{"formula": "BaSrCaFeSe6", "sg": "F-43m", "xc": "optB88-vdW+SOC", "density of states within about 0.2 eV of the Fermi level [states/eV per atom]": 0.893, "largest spin moment on one atom [μB]": 1.961, "largest orbital moment on one atom, in size [μB]": 0.124}
{"formula": "Hf3SnO8 (hafnium tin oxide)", "sg": "P2, monoclinic", "xc": "r²SCAN", "highest zone-centre vibration of the computed cell [cm⁻¹]": 773.8, "energy of mixing from SnO2 and HfO2 in the Pbcn structure [meV/atom]": 9.331}
{"formula": "Ni4AgIn", "sg": "Cmmm", "xc": "HSE", "volume [Å³ per atom]": 13}
{"formula": "Zr-Ti-Au compound Zr2TiAu", "sg": "P4/mmm, tetragonal", "case": "biaxial ε∥ = +1.6%, (100) plane", "xc": "PET-OMat-S (machine-learned potential)", "volume [Å³ per atom]": 20}
{"formula": "NbRhSi (niobium rhodium silicide)", "sg": "F-43m, cubic", "xc": "r²SCAN", "electron effective mass [electron masses]": 0.20}
{"formula": "SrAl2Ge2O8", "sg": "P-3, trigonal", "xc": "SCAN", "electron effective mass [electron masses]": 0.44}
{"formula": "epsilon-Cu3Sn", "sg": "Pmmn, orthorhombic", "case": "biaxial ε∥ = -0.8%, (001) plane", "xc": "r²SCAN+SOC", "volume [Å³ per atom]": 14, "expt.": "unstrained Cu3Sn (Pmmn): volume = 14.05 Å³/atom (diffraction)"}
{"formula": "KAuS", "sg": "Pnma", "xc": "vdW-DF-cx", "calculated smallest direct gap [eV]": 2.174}
{"formula": "Ba3SrSn2S8 (barium strontium tin sulfide)", "sg": "C2, monoclinic", "xc": "MACE-MPA-0 (machine-learned potential)", "formation energy [eV per atom]": -1.4}
{"formula": "WTiZr2S8 (tungsten titanium zirconium sulfide)", "sg": "C2/m, monoclinic", "xc": "HSEsol", "calculated band gap [eV]": 0.0}
{"formula": "CdInBiSe", "sg": "R3m", "xc": "HSE", "calculated band gap [eV]": 0.0}
{"formula": "HgZnSSe", "sg": "P3m1, trigonal", "case": "biaxial ε∥ = +1%, (0001) plane", "xc": "r²SCAN", "energy relative to the unstrained cell [meV/atom]": 1.415, "mean in-plane stress, positive in tension [GPa]": 0.924}
{"formula": "Cs3La2ScS6 (cesium lanthanum scandium sulfide)", "sg": "Cm, monoclinic", "xc": "r²SCAN", "mean electronic relative permittivity": 4.685, "long-wavelength refractive index (mean over directions)": 2.165}
{"formula": "Na2H2SSe", "sg": "Pm", "xc": "rSCAN", "remark": "doubtful", "hole mass (harmonic mean over directions) [m_e]": 0.785}
{"formula": "ZrTa2MoB4 (zirconium tantalum molybdenum boride)", "sg": "Pmm2, orthorhombic", "xc": "LDA", "remark": "doubtful: it includes the strain energy of another functional's geometry", "formation energy [eV per atom]": -0.8}
{"formula": "dhcp Pd", "sg": "P63/mmc, hexagonal", "case": "uniaxial [11-20] strain of +1.6%, laterally clamped", "xc": "LDA", "density of states within about 0.2 eV of the Fermi level [states/eV per atom]": 2.267, "mean Fermi velocity [10⁵ m/s]": 2.276}
{"formula": "LuCuS2 (lutetium copper sulfide)", "sg": "P3m1, trigonal", "xc": "GGA-PBEsol", "remark": "without LO-TO splitting", "highest zone-center phonon [cm⁻¹]": 349}
{"formula": "SrZn", "sg": "Cmcm", "case": "on the lattice of SrAl", "xc": "r²SCAN+D3(BJ)", "density of states within about 0.2 eV of the Fermi level [states/eV per atom]": 0.906, "mean Fermi velocity [10⁵ m/s]": 4.008}
{"formula": "La2Sc3P4As", "sg": "Imm2, orthorhombic", "case": "biaxial ε∥ = +1.6%, (010) plane", "xc": "r²SCAN", "density of states within about 0.2 eV of the Fermi level [states/eV per atom]": 0.075, "energy relative to the unstrained cell [meV/atom]": 7.018, "mean in-plane stress, positive in tension [GPa]": 2.939}
{"formula": "Mo4Si2CN", "sg": "P-3m1, trigonal", "case": "with the lattice vectors of Ti4Si2CN", "xc": "r²SCAN+SOC", "density of states within about 0.2 eV of the Fermi level [states/eV per atom]": 0.843}
{"formula": "KYS2 (potassium yttrium sulfide)", "sg": "R-3m, rhombohedral", "case": "biaxial ε∥ = -1%, (11-20) plane", "xc": "PET-OMAD-S (machine-learned potential)", "energy relative to the unstrained cell [meV/atom]": 1.516, "mean in-plane stress, positive in tension [GPa]": -0.991}
{"formula": "Nb-Pd compound NbPd2", "sg": "Immm, orthorhombic", "case": "biaxial ε∥ = -1%, (100) plane", "xc": "r²SCAN", "remark": "without LO-TO splitting", "highest zone-center phonon [cm⁻¹]": 204}
{"formula": "Ti-Mo-Pt compound TiMo2Pt", "sg": "F-43m, cubic", "xc": "MACE-MPA-0 (machine-learned potential)", "remark": "without LO-TO splitting", "highest zone-center phonon [cm⁻¹]": 201}
{"formula": "In5PSb4", "sg": "R3m, rhombohedral", "case": "biaxial ε∥ = +1.5%, (0001) plane", "xc": "HSE", "density of states within about 0.2 eV of the Fermi level [states/eV per atom]": 0.029, "energy relative to the unstrained cell [meV/atom]": 4.462, "mean in-plane stress, positive in tension [GPa]": 1.412}